Crystal, Symmetry, Case, Theory, Remark, Result, expt.
BaBi2O3S3, Cm, -, r2SCAN+D3(BJ), -, electron effective mass 0.27 m_e, -
Se6Ti2Zr, P-3m1, -, rVV10, -, elastic stiffness c33 47.39 GPa; elastic stiffness c44 13.09 GPa; ν_VRH 0.246, -
SiSe2, Ibam, at 2 GPa, r2SCAN+D3(BJ), -, lowest zone-center optical phonon frequency (negative if imaginary) 71.37 cm-1, -
CGe3Si4, P-4m2, -, PBEsol, -, ΔHf 0.2 eV/atom, -
Al3BN2P2, P-4m2, -, PBEsol, doubtful: the gap is so narrow that the bands may be inverted, electron effective mass 0.37 m_e, -
AuPdSi2Sr, I-4m2, +2.4% strain applied along the [110] axis, vdW-DF2, -, density of electronic states g(E) within roughly 0.2 eV on either side of the Fermi level 0.467 states/eV per atom; E(ε) − E(0) 1.196 meV/atom; uniaxial stress σ (positive in tension) 0.825 GPa, -
antiperovskite Sr3PbO, Pm-3m, "+2% biaxial strain in the (110) plane, other dimensions held", vdW-DF2, -, E(ε) − E(0) 6.747 meV/atom; mean in-plane normal stress in the tension-positive convention 1.823 GPa, -
Zn4SSe2Te, I-42m, -, HSE06, -, calculated band gap Eg 2.3 eV, -
Mg3Sc2Ru, P4/mmm, -, PBEsol, -, density of electronic states g(E) within roughly 0.2 eV on either side of the Fermi level 0.454 states/eV per atom; isotropic shear modulus μ (Hill approximation) 33.32 GPa; VRH Young's modulus 83.95 GPa; elastic stiffness c11 142.0 GPa; elastic stiffness c12 24.74 GPa; elastic stiffness c13 43.01 GPa, -
ordered Sn0.25Ge0.125Si0.625, P-42m, -, HSE06, -, volume per atom 24 Å3/atom, -
Pt2SnSrZn, I-4m2, -, r2SCAN, -, product of resistivity and electron mean free path along the c direction 17.25 10⁻¹⁶ Ω m², -
fergusonite LaNbO4, -, -, PBEsol, -, static dielectric constant 24, static permittivity = 19.3 (microwave dielectric ceramic)
BrINa4O, I4mm, -, SevenNet-l3i5 (machine-learned potential), -, volume per atom 24 Å3/atom, -
FLaO3Se, P2_1/m, -, LDA, -, volume per atom 18 Å3/atom, -
ordered Si0.5Ge0.5O2, Cc, "+1.6% biaxial strain in (001), no Poisson relaxation", r2SCAN, -, E(ε) − E(0) 1.719 meV/atom; mean in-plane normal stress in the tension-positive convention 1.086 GPa, -
MgCd2Se3, P-3m1, -, PBEsol, -, volume per atom 22 Å3/atom, -
BIn4Sb5, Imm2, "+1% biaxial strain in (001), no Poisson relaxation", r2SCAN+D4+SOC, -, density of electronic states g(E) within roughly 0.2 eV on either side of the Fermi level 0.039 states/eV per atom; E(ε) − E(0) 2.087 meV/atom; mean in-plane normal stress in the tension-positive convention 1.067 GPa, -
AgCuO4V2, P-6m2, -, AM05+SOC, -, magnetic moment 0.1 μ_B/atom, -
RuZn3, P6_3/mmc, -, WC, -, volume per atom 13 Å3/atom, "RuZn3 (I4/mmm): volume = 13.80 Å³/atom (293 K, diffraction)"
AuC2GeHf4, P-6m2, -, PBEsol, -, bulk elastic modulus 170 GPa, -
L21 Fe2MnSi, -, "+1.6% biaxial strain in (110), no Poisson relaxation", PET-OMat-S (machine-learned potential), without LO-TO splitting, highest Γ-point phonon frequency 327 cm-1, -
Cd2MgS3, Immm, -, SCAN+rVV10, -, calculated band gap Eg 1.1 eV, -
NaAcTe2, P63/mmc, -, PET-MAD-S 1.6 (machine-learned potential), without LO-TO splitting, highest Γ-point phonon frequency 144 cm-1, -
CsHg2Li2RbTe4, Cmm2, -, r2SCAN+D3(BJ)-ATM, -, "orientationally averaged electronic relative permittivity εr,∞ 5.033; long-wavelength refractive index n∞ averaged over polarisation directions 2.243", -